Computed values

compound  symmetry  case  lab value  theory  formation energy [eV per atom]
V11MnCN5H2  Cm  -  -  r²SCAN  -0.86
Li6Ni3Fe5CrO15  P-1  -  -  r2SCAN+U  -1.85
bridgmanite (MgSiO3)  Pnma  -  formation enthalpy = -1445.1 kJ/mol, or -2.9955 eV/atom (perovskite, 298.15 K)  r²SCAN  -2.87
Be2B2O5  C2, no. 5  -  -  r²SCAN  -2.68
BiGaO2  Ibam  -  -  r2SCAN+rVV10  -1.31
MgCrSi  P4/nmm, no. 129  -  -  r²SCAN  -0.14
ullmannite-type IrSbSe  P213, no. 198  -  -  r2SCAN+rVV10  -0.55
BaSrCu2S3  R3m, no. 160  -  -  r²SCAN  -1.42
CoGaTaS5  P-3m1, no. 164  -  -  r2SCAN+rVV10  -0.79
Sb2Se3  C2/m, no. 12  -  Sb2Se3 (orthorhombic, Pnma): formation enthalpy = -127.6 kJ/mol (298 K)  r2SCAN+rVV10  -0.27
ZrTi2Mo2N5  R-3m, no. 166  -  -  r²SCAN  -1.21
PtHg  C2/m, no. 12  -  PtHg (P4/mmm): formation enthalpy = -18.4 kJ/mol (quoted)  r²SCAN  -0.02
MgHf2O5  Pnma, no. 62  spin-unpolarized  -  r²SCAN  -3.53
BaZnSb2  I4/mmm, no. 139  -  -  r²SCAN  -0.74
CuRu3O12  R3c, no. 161  -  -  r2SCAN+U  -0.78
MnAlBO5  Pnnm, no. 58  -  -  r2SCAN+U  -2.55